Simulation summary

## TiAl (space group P2/m)
DFT (r2SCAN) results
a: 4.565 angstrom
b: 3.094 angstrom
lattice parameter c: 7.151 angstrom
density ρ: 3.853 g/cm³
average nearest-neighbor distance: 2.712 angstrom
angle β between the conventional lattice vectors a and c: 106.6 deg
expt.: TiAl (γ, P4/mmm): density 3.83 g/cm³

## In₆Ga₂Se₅S₃ (space group P3m1, #156)
PBE+D3(BJ) results
a: 3.908 angstrom
lattice parameter c: 32.49 angstrom
density ρ: 5.098 g/cm³
average nearest-neighbor distance: 2.569 angstrom
shortest Ga–X distance (X in the first shell): 2.521 angstrom
longest Ga–neighbour distance in the first coordination sphere: 2.630 angstrom

## Ba₂YFe₃O₈ (space group P4/mmm, #123)
PBE+U results
a: 3.950 angstrom
lattice parameter c: 11.98 angstrom
expt.: a = 3.917, c = 11.825 Å (295 K, neutron powder diffraction)

## Ta₃Nb₂VN₆ (space group P3, #143)
DFT (r2SCAN) results
a: 5.171 angstrom
lattice parameter c: 5.730 angstrom
density ρ: 10.81 g/cm³
average nearest-neighbor distance: 2.068 angstrom
shortest Nb–X distance (X in the first shell): 2.042 angstrom
longest Nb–neighbour distance in the first coordination sphere: 2.152 angstrom

## GaAl₂As₃ (space group P3m1, #156)
DFT-PBE results
a: 4.058 angstrom
lattice parameter c: 9.932 angstrom
density ρ: 4.085 g/cm³
average nearest-neighbor distance: 2.482 angstrom

## Pt₂GeSi (space group Pmn2₁, #31)
DFT-PBE results
a: 3.655 angstrom
b: 5.804 angstrom
lattice parameter c: 6.078 angstrom
density ρ: 12.64 g/cm³
average nearest-neighbor distance: 2.479 angstrom
shortest Si–X distance (X in the first shell): 2.437 angstrom

## Ca₄GdGe₂Si (space group I4/mcm, #140)
PBE+U results
a: 7.685 angstrom
lattice parameter c: 14.66 angstrom

## NiAs-type MoN (space group P6₃/mmc, #194), (11-20) biaxial strain, ε = -0.75%
DFT-PBE results
a: 2.850 angstrom
lattice parameter c: 5.643 angstrom
density ρ: 9.142 g/cm³
average nearest-neighbor distance: 2.170 angstrom
shortest Mo–X distance (X in the first shell): 2.170 angstrom
longest Mo–neighbour distance in the first coordination sphere: 2.172 angstrom
expt.: unstrained MoN (hexagonal): density 9.2 g/cm³ (298 K)

## TiCrC₂ (space group R-3m, #166), (0001) biaxial strain, ε = -1.6%
DFT-PBEsol results
a: 2.883 angstrom
lattice parameter c: 14.57 angstrom
density ρ: 5.883 g/cm³
average nearest-neighbor distance: 2.042 angstrom
shortest Ti–X distance (X in the first shell): 2.099 angstrom
longest Ti–neighbour distance in the first coordination sphere: 2.099 angstrom

## Ga₇AlSb₈ (space group Pmm2, #25), (001) biaxial strain, ε = -1.6%
DFT-PBEsol results
a: 4.265 angstrom
b: 8.531 angstrom
lattice parameter c: 12.38 angstrom
density ρ: 5.492 g/cm³
average nearest-neighbor distance: 2.632 angstrom
shortest Sb–X distance (X in the first shell): 2.629 angstrom

## Zn₃P₂ (space group Pn-3m, #224)
DFT (r2SCAN) results
a: 5.646 angstrom
density ρ: 4.761 g/cm³
average nearest-neighbor distance: 2.445 angstrom
expt.: Zn3P2 (tetragonal, P42/nmc): density 4.55 g/cm³ (286 K)

## PtBi2 (space group P31m)
r2SCAN+D3(BJ) results
a: 6.595 angstrom
lattice parameter c: 6.187 angstrom
density ρ: 13.10 g/cm³
average nearest-neighbor distance: 2.781 angstrom
expt.: a = 6.571, c = 6.171 Å (trigonal layered, noncentrosymmetric P31m, single crystal, single-crystal X-ray diffraction); PtBi2 (pyrite, Pa-3): density 13.526 g/cm³ (298 K)

## SnO₂ (space group I4/m, #87), uniaxial strain ∥ [001]: -0.8%
DFT-PBE results
a: 10.84 angstrom
lattice parameter c: 3.208 angstrom
density ρ: 5.311 g/cm³
average nearest-neighbor distance: 2.085 angstrom
shortest Sn–X distance (X in the first shell): 2.079 angstrom
longest Sn–neighbour distance in the first coordination sphere: 2.149 angstrom
expt.: unstrained SnO2 (tetragonal, P42/mnm): density 7 g/cm³

## CaCu₅ (space group P6/mmm, #191)
DFT-PBE results
a: 5.123 angstrom
lattice parameter c: 4.047 angstrom
density ρ: 6.460 g/cm³
average nearest-neighbor distance: 2.581 angstrom
expt.: a = 5.082, c = 4.078 Å (CaCu5 type)

## purple gold (AuAl₂), under 20 GPa pressure
DFT-PBEsol results
a: 5.760 angstrom
density ρ: 8.724 g/cm³
average nearest-neighbor distance: 2.494 angstrom
shortest Au–X distance (X in the first shell): 2.494 angstrom
longest Au–neighbour distance in the first coordination sphere: 2.494 angstrom
relative volume change: -12.10 %
expt.: AuAl2 (fcc, Fm-3m) at ambient pressure: density 7.71 g/cm³ (X-ray density from lattice constant); AuAl2 (fluorite, Fm-3m) at ambient pressure: a = 6 Å (298 K)

## HfTiSiGe (space group Pmm2, #25), under 8 GPa pressure
DFT-PBE results
a: 3.747 angstrom
b: 7.494 angstrom
lattice parameter c: 4.532 angstrom
density ρ: 8.537 g/cm³
average nearest-neighbor distance: 2.616 angstrom
shortest Hf–X distance (X in the first shell): 2.717 angstrom